Simulation summary

Formula	Space group	experiment	Method	Volume [Å³ per atom]
LiAlTe2	I-42d	-	MACE-MPA-0 (machine-learned potential)	30
InGaO3	R32	InGaO3 (P63/mmc): volume 11.42 Å³/atom (diffraction)	GGA-PBEsol	11
ordered In0.2Al0.8Sb	R3m	-	PET-OMat-S (machine-learned potential)	31
LiSbO3	R-3	LiSbO3 (Pnna): volume 10.78 Å³/atom (diffraction)	GGA-PBEsol	11
GaBP2	R3m	-	DFT-LDA	15
GaNbO4	C2/m	GaNbO4 (C2): volume 12.59 Å³/atom (diffraction)	MACE-MPA-0+D3(BJ) (machine-learned potential)	13
ordered GaAs0.75P0.25	P-43m	-	PBE+D3(BJ)	23
GaVC2	P6_3mc	-	PET-MAD-S 1.6 (machine-learned potential)	12
In3AsSb2	I-4m2	-	PET-OMat-S (machine-learned potential)	34
ordered TiSTe0.25Se0.75	P3m1	-	PBE+D3(BJ)	20
SrCd2Sb2	P-3m1	volume 30.04 Å³/atom (diffraction)	PET-MAD-S 1.6 (machine-learned potential)	31
ordered InP0.25Sb0.75	Pmm2	-	PET-OMat-S (machine-learned potential)	34
InGaP2	P3m1	-	GGA-PBEsol	23
AlBNAs	P-6m2	-	PET-MAD-S 1.6+D3(BJ) (machine-learned potential)	16
ordered Sn0.5Ge0.5Se	Pmn2_1	-	rev-vdW-DF2	25
wurtzite AlP	-	-	GFN1-xTB (tight binding)	22
MgCd4ZnS6	Pm	-	MACE-MPA-0 (machine-learned potential)	25
GeSi4C	P3m1	-	GGA-PBEsol	17
MoSTe	Cm	-	MACE-MPA-0+D3(BJ) (machine-learned potential)	22
Ta2O5	Pmmn	Ta2O5 (Pmmm): volume 12.73 Å³/atom (diffraction)	MACE-MPA-0 (machine-learned potential)	14
SiO2	I-4	SiO2 (P3221): volume 12.55 Å³/atom (diffraction)	PET-OMat-S+D3(BJ) (machine-learned potential)	16
Hf2ZrC2N	C2/m	-	r²SCAN	12
Sr3AsBr3	Pm-3m	-	PET-OMat-S (machine-learned potential)	36
HfPt2S6	P-31m	-	PBE+D3(BJ)	20
LiMg4B3N6	Im-3m	-	r²SCAN	10
Li	Im-3m	volume 21.61 Å³/atom (293 K, diffraction)	PET-MAD-S 1.6 (machine-learned potential)	21
CaMgC4	Cm	-	PET-OMAD-S (machine-learned potential)	14
Na4PtO4	I4/m	-	GGA-PBE	14
RuNiSnSi	Pmn2_1	-	GGA-PBE	16
wurtzite MgTe	P6_3mc	volume 32.42 Å³/atom (diffraction)	DFT-LDA	33
Nb2Cd3Sb3P	R3m	-	r²SCAN	27
CsKF2	P4/mmm	-	GGA-PBEsol	23